Computed values

- ZnSi3As2 [No. 119]: r²SCAN+D4 volume 20.8 Å³/atom
- KGeBr3 [R3c]: r²SCAN+rVV10 density 3.45 g/cm³, energy above competing phases 23 meV/atom, cohesive energy 3.02 eV/atom
- RbNa(IO3)2 [No. 146]: r²SCAN net magnetic moment 0.00 μB/atom
- SbO(PO4) [No. 15]: r²SCAN+rVV10 formation energy -1.99 eV/atom
- Yb4MgRh6Sb6 [No. 229]: r²SCAN (remark: the magnetic order is undecided) net magnetic moment 0.05 μB/atom
- Pr2CoGaO6 [No. 148]: r²SCAN+U (remark: 4f moments left out) net magnetic moment 0.00 μB/atom
- KPd2As2 [No. 12]: r²SCAN phonon-limited resistivity at 300 K 47.4 μΩ cm
- half-Heusler MgCuSb: r²SCAN share of sunlight that a flat surface absorbs 57 %, plasmonic quality −ε1/ε2 at 800 nm 0.00, reflectance at 800 nm 41 %, transmittance of daylight through a film 10 nm thick 24 %, contrast of the reflectance between polarisations at 800 nm 0 points, ratio of the second-greatest to the greatest of the three principal plasma energies 1
- Li2TbO2 [No. 139]: r²SCAN formation energy -2.16 eV/atom
- YTaO4 [No. 36]: G₀W₀@r²SCAN least direct gap by G0W0 from r2SCAN 5.95 eV, excess of the least direct gap over the band gap by G0W0 from r2SCAN 0.30 eV; vs experiment: YTaO4 (C2/c): band gap = 5.0 eV (transmittance)
- PtAs2 [Pa-3], gap: HSE06, wavelength: 589, thickness: 500: PBE with spin-orbit coupling, by independent particles and with the shift to HSE06's gap, at long wavelengths long-wave refractive index by independent particles with spin-orbit coupling 4.72, long-wave birefringence by independent particles with spin-orbit coupling 0.000
- CsLiRe2O8 [No. 147]: r²SCAN+rVV10 formation energy -2.02 eV/atom
- Zn3ScAlO6 [R3m]: r²SCAN calculated band gap 2.61 eV
- SiP2O7 [No. 176]: r²SCAN, of the electrons alone, at long wavelengths refractive index 1.584, birefringence 0.001
- CeNH [No. 129]: r²SCAN+rVV10 net magnetic moment 0.00 μB/atom
- LiAgS [No. 216]: HSE calculated least direct gap 1.55 eV, density 4.54 g/cm³, energy above competing phases 37 meV/atom
- PaRuPd2 [No. 123]: GGA-PBEsol density 13.71 g/cm³, states at Fermi level 0.62 per eV per atom
- ReAlSi [No. 107]: r²SCAN net magnetic moment 0.00 μB/atom
- LiRaCl3 [No. 127]: HSE calculated band gap 5.99 eV
- Ce2N2S [No. 164]: r²SCAN highest zone-centre line's slope with pressure 1.66 cm⁻¹ per GPa, highest zone-centre line's Grüneisen parameter 0.42, highest Raman-active line's slope with pressure 2.75 cm⁻¹ per GPa, least Grüneisen parameter of a zone-centre line above 50 cm⁻¹ 0.42, bulk modulus under hydrostatic pressure 121 GPa, highest vibration at Γ, without the longitudinal shift 481 cm⁻¹
- LiBa2Cd2As3 [No. 194]: r²SCAN+rVV10 formation energy -0.95 eV/atom
- MgRh6As4 [No. 166]: r²SCAN formation energy -0.37 eV/atom
- SrZn2 [No. 194]: r²SCAN share of sunlight that a flat surface absorbs 34 %, plasmonic quality −ε1/ε2 at 300 nm 0.56, reflectance at 300 nm 48 %, transmittance of daylight through a film 10 nm thick 24 %, contrast of the reflectance between polarisations at 300 nm 3 points
- K2Na3IO6 [No. 12]: r²SCAN+rVV10 volume 13.8 Å³/atom